Simulation summary

According to PBE, a neutral native Cd interstitial in Cd3S2Se in P3m1, trigonal (36-atom cell) has a calculated largest energy gap near the Fermi level of 0.405 eV and a calculated energy of the lowest unoccupied state relative to the highest occupied state of 0.065 eV.
At the r2SCAN level, a neutral Al-on-In antisite in AlInO3 in R3c (40-atom cell) shows an avg. 1NN radial relaxation around the defect (+ outward, − inward) of -0.162 angstrom and a maximum atomic displacement in the host lattice of 0.231 angstrom.
At the LAK level, the (11-20) face of ordered Sn0.25Si0.25Ge0.5 in R3m, rhombohedral (4.2 Å film, hydrogen-capped) (remark: doubtful: it includes the strain energy of another functional's geometry) shows an E_surf with the bulk solid and H2 molecules as reference states of 0.164 J/m².
At the PBEsol level, an Al substitutional on Sn (next to 4 Ge) in SnGeSi in P3m1, trigonal (1 in 8) shows a DOS within ~0.4 eV of E_F of 0.149 states/eV per atom.
According to PBEsol, nickel has a net spin moment of 0.63 μB/atom. In experiments on Ni (Fm-3m), the saturation moment per atom is 0.6 μB (bulk value).
At the PBEsol level, the (010) face of ordered Cd0.5Zn0.5Se in Pmc2_1, orthorhombic (7.2 Å film) shows an E_vac − E_CBM of 4.03 eV.
At the SevenNet-0+D3(BJ) (machine-learned potential) level, the neutral Te vacancy (next to 1 Bi and 2 Sb) in a sheet of Bi3SbSe2Te4 (20-atom cell, from the pure elements) shows a defect formation enthalpy ΔH_f of 1.01 eV.
According to PBEsol, neutral H at an interstitial site in GeSi3C3Sn in P3m1, trigonal (32-atom cell) has a maximum atomic displacement in the host lattice of 0.240 angstrom.
At the PBEsol level, Al2Ga in C2/c, monoclinic shows a min. internuclear distance of 2.820 angstrom.
According to PBE, the (110) surface of rock-salt InP in Fm-3m (9.8 Å film) has a workfunction of 4.62 eV. Experimentally, InP (F-43m) has a work function of 4.65 eV ((110) face).
According to PBE+D3(BJ), Sn3GeS4Se4 in P3m1 (remark: doubtful) has an orientationally averaged effective hole mass (harmonic average) of 0.840 m_e.
At the PBE level, a two-dimensional structure of ordered NbSTe0.5Se0.5 shows a calculated energy gap of 0.00 eV.
According to PET-MAD-S 1.6 (machine-learned potential), an Al substitutional on Ru in rutile-type ruthenium dioxide (1 in 8) has an energy of substitution of -4.32 eV.
At the HSE06@PBE level, Al2Os in I4/mmm, tetragonal (under -1.6% of biaxial strain in the (001) plane) (remark: doubtful: the step to a band edge, which was taken from another method's bands, may not hold here) shows a calculated largest energy gap near the Fermi level of 1.050 eV and a calculated energy of the lowest unoccupied state relative to the highest occupied state of 1.050 eV.
According to PET-OMAD-S (machine-learned potential), ordered CdS0.2Te0.8 in R3m, rhombohedral has a volume of 32.2 A^3/atom.
According to PBE, the (11-20) face of ordered Ga0.5Al0.5N in P3m1, trigonal (6.3 Å film) has an E_vac − E_CBM of 3.67 eV.
According to PBEsol, the neutral O vacancy in BiCuOTe in P4/nmm, tetragonal (32-atom cell) has a DOS within ~0.4 eV of E_F of 0.160 states/eV per atom.
According to PBEsol, AuPt in P-6m2, hexagonal has a unit cell dimension a of 2.778 angstrom, a c-axis lattice parameter of 4.790 angstrom, a ρ of 20.33 g/cc, an average nearest-neighbor distance ⟨d_NN⟩ of 2.778 angstrom and a min. internuclear distance of 2.778 angstrom.
At the PBEsol level, PtNi3GeSi3 in Pm, monoclinic (remark: doubtful: it includes the strain energy of another functional's geometry) shows a mixing energy relative to Ni4GeSi3 and Pt4GeSi3 in the Pm structure of 0.973 meV per atom.
According to PBEsol, Sn4NbZrS6Se6 in P3m1, trigonal has a calculated energy gap of 0.00 eV.
At the WC level, the (001) face of rocksalt zirconium carbide in Fm-3m, cubic (7.1 Å film) shows a DOS within ~0.2 eV of E_F of 0.192 states/eV per atom.
At the LDA level, a two-dimensional structure of ZnPbTe2 in P6_3mc, hexagonal (3 layers) (remark: doubtful) shows an ionisation energy of 4.81 eV.
According to PET-OMAD-S (machine-learned potential), a neutral Hf antisite on the Ga site (next to 6 Ga, 2 Hf and 4 Ti) in ordered Hf0.5Ti0.5Ga2 in I-4m2, tetragonal (24-atom cell, from the pure elements) has a defect formation enthalpy ΔH_f of 0.96 eV.
According to PBE, a neutral Bi antisite on the As site in InBiAsSb in R3m, rhombohedral (28-atom cell) has a DOS within ~0.4 eV of E_F of 0.528 states/eV per atom.